Simulation summary

- palladium dioxide (PdO<sub>2</sub>) (space group R-3m): DD-RSH-CAM calculated band gap 3.30 eV
- AuCu<sub>2</sub>SbS<sub>4</sub> (space group I-42m), -2% uniaxial strain along [001]: HSEsol (remark: doubtful) calculated smallest direct gap 0.462 eV
- AgCuMgSnTe<sub>4</sub> (space group I-4): r²SCAN density 5.394 g/cm³, mean distance to the nearest neighbour 2.661 Å, lattice constant a 6.366 Å, lattice constant c 12.53 Å, mean distance from the Mg site to its 4 nearest neighbours 2.821 Å
- AgSc<sub>2</sub>In (space group P4/mmm), on the lattice of MgSc2In: BEEF-vdW (remark: without LO-TO splitting) highest zone-center phonon frequency 204 cm⁻¹
- corundum-type vanadium sesquioxide, +2.4% uniaxial strain along [0001], other dimensions held: PBEsol+DMFT calculated band gap 0.00 eV [measured: unstrained V2O3 (C2/c): band gap 0.6 eV (at an unstated temperature)]
- Ta5W (space group P4/mmm): SevenNet-l3i5 (machine-learned potential) lowest optical phonon at the zone centre (negative if imaginary) 57.85 cm⁻¹
- ZrTiNbN<sub>3</sub> (space group P312): GGA-PBEsol lowest optical phonon at the zone centre (negative if imaginary) 163.6 cm⁻¹, resistivity from phonons at 300 K (in the basal plane) 31.68 μΩ cm, resistivity from phonons at 300 K (along c) 41.47 μΩ cm, electron-phonon coupling constant λ 0.540, electrons' mean free path at 300 K 3.514 nm
- sulfur (S) (space group Cmme): r²SCAN+D3(BJ) calculated band gap 1.18 eV [measured: S (Fddd): band gap 2.5 eV]
- FeMn<sub>3</sub>Al<sub>2</sub> (space group P4/mmm): GGA-PBEsol (remark: doubtful: two programs disagree under PBEsol) spin polarisation near the Fermi level -8.55 %
- Cu<sub>2</sub>CrGaO<sub>4</sub> (space group C2/m): AM05 calculated band gap 1.01 eV [measured: CuGa0.5Cr0.5O2 (alloy, rhombohedral delafossite, R-3m): band gap 2.86 eV (film, 10 K, UV-Vis transmittance)]
- CdPb<sub>3</sub>S<sub>4</sub> (space group Pm-3m): HSE (remark: doubtful: the cell and its end members may not have kept one structure) energy of mixing from PbS and CdS in the Fm-3m structure 57.99 meV/atom
- CsLiTe (space group P-6m2): MACE-MPA-0 (machine-learned potential) volume 38.3 Å³ per atom
- Mg2SeTe (space group P3m1), +4.5% shear strain between [0001] and [1-100]: GLLB-SC calculated smallest direct gap 3.696 eV
- ordered CdIn<sub>0.5</sub>Al<sub>1.5</sub>O<sub>4</sub> (space group R-3m): r²SCAN density 5.795 g/cm³, mean distance to the nearest neighbour 1.981 Å, lattice constant a 5.938 Å, lattice constant c 15.44 Å, mean distance from the Cd site to its 4 nearest neighbours 2.146 Å
- Pb<sub>2</sub>ZnS<sub>3</sub> (space group Cmcm): r²SCAN mean electron effective mass 0.42 electron masses
- MgGa2SeSTe2 (space group P1): HSE volume 28.4 Å³ per atom
- VMoGe<sub>4</sub> (space group C2/m): GGA-PBEsol lowest optical phonon at the zone centre (negative if imaginary) 139.2 cm⁻¹, electron-phonon coupling constant λ 0.197, electrons' mean free path at 300 K 9.160 nm
- MnPt<sub>2</sub>Ga (space group P4/mmm): r²SCAN (remark: not the ground state; without LO-TO splitting) highest zone-center phonon frequency 224 cm⁻¹
- Mg<sub>3</sub>Au<sub>2</sub>Cu (space group Cmmm): GGA-PBEsol (remark: without LO-TO splitting) highest zone-center phonon frequency 287 cm⁻¹
- HfSn<sub>2</sub>SSe<sub>5</sub> (space group P3m1): r²SCAN+rVV10 formation energy -0.83 eV per atom
- CaSnWO<sub>6</sub> (space group P312): LDA volume 12.9 Å³ per atom
- magnesium metastannate (MgSnO<sub>3</sub>) (space group P2<sub>1</sub>/m), +3% biaxial strain in the (001) plane, other dimensions held: MACE-MPA-0+D3(BJ) (machine-learned potential) energy relative to the unstrained cell 16.24 meV/atom, mean in-plane stress, positive in tension 5.915 GPa
- Mn<sub>2</sub>FeSn (space group F-43m): GGA-PBEsol (remark: doubtful) density of states within about 0.2 eV of the Fermi level 0.468 states/eV per atom, mean Fermi velocity 1.609 10⁵ m/s, spin polarisation near the Fermi level 85.99 %, largest spin moment on one atom 2.835 μB
- MgAg<sub>2</sub>SiSe<sub>4</sub> (space group I-42m), -1.5% uniaxial strain along [001]: GGA-PBEsol energy relative to the unstrained cell 0.493 meV/atom, uniaxial stress, positive in tension -0.422 GPa